Formula, Symmetry, experiment, Theory, Theoretical bandgap energy [eV]
C12H16N6NiO2S2, P-1, -, HSE06, 3.22
Mn6LiP4, P-6m2, -, HSE06, 0.00
In2ScLi3O6, C2/m, -, HSE06, 4.63
Tc3U2Si5, P4/mnc, -, r²SCAN, 0.00
Cd2HgF6, P4_2/mnm, -, r²SCAN, 2.41
Cr2ZnCuBa2F14, C2/c, -, HSE06, 4.38
Au2Ba5Ge2, Cmce, -, HSE06, 0.00
CaYInCl6, P-31c, -, r²SCAN+rVV10, 3.74
La4O4Se3, Amm2, band gap 1.89 eV (diffuse reflectance), HSE06, 2.24
KHSiO3, Cmce, -, HSE06, 6.63
SnInO2F, P4mm, -, HSE06, 2.57
C16H18NO3P, P-1, -, HSE06, 5.12
Cr3CsS5, C2/m, -, HSE06, 2.05
In4BiLiS8, R3m, -, HSE06, 0.73
NaRbN4, I4_1/amd, -, HSE06, 0.00
SnLa2Te4, C2/m, -, r²SCAN+rVV10, 0.90
BaCuIO6, P312, -, HSE06, 2.83
V3CdO7, Pnma, -, HSE06, 3.42
Ba2MgFe2B2P4O18, P-1, -, HSE06, 4.33
Ac3Cu2CmO8, P4mm, -, r²SCAN+U, 0.00
Fe2LiCs5F12, R-3m, -, r²SCAN+U, 4.02
RbCrV2O7, P2/c, -, r²SCAN+U, 1.87
RhLi8O6, R-3, -, HSE06, 1.75
C12H12N10NiO4S2, P-1, -, HSE06, 3.56